Simulation summary

In experiments on GaSb (P63mc), the band gap is 0.84 eV (nanostructure, monochromated valence EELS onset).
Q: What does HSE06@PBE give for a wurtzite gallium antimonide(10-10) slab [P6_3mc] (film 3.7 angstroms in thickness)?
A: The calculated minimum direct band gap is 2.202 eV.

Q: What does DFT-PBEsol give for W substituting for Ta (3-fold site) in Ta2NbN3 [P-6] (1 in 12)?
A: The ΔE_sub is 1.8 eV.